K2PtP in Cmcm; r2SCAN+rVV10; maximum atomic magnetic moment μ_max: 0.14 μB; Js: 0.06 T; unsigned degree of spin polarisation at EF: 36 %; energy advantage of parallel spin alignment over the best alternative arrangement: 27 meV per magnetic atom
MgRuAl2 in #123; DFT-r2SCAN; magnetic moment: 0.00 μB per atom
Sr6MgH12Br2 in #147; DFT-r2SCAN; εs: 9.7
KBiO2 in C2/c; DFT-r2SCAN; mass density: 6.09 g/cc; signed distance to the hull of all other phases (positive above): -42 meV/atom; atomisation energy per atom: 3.70 eV per atom
perovskite barium zirconium sulfide in #62; DFT-HSE06; theoretical bandgap energy: 1.80 eV; vs measured: band gap 1.94 eV (powder)
K3Si3B2O10Cl in #5; DFT-HSE06; theoretical bandgap energy: 6.67 eV
RbHgBi in #194; DFT-HSE06; theoretical bandgap energy: 0.00 eV
Mg2Ir5ZnB2 in #127; PBEsol, at 300 K with vibrations; PBEsol volume at 300 K including vibrational effects: 12.88 A^3/atom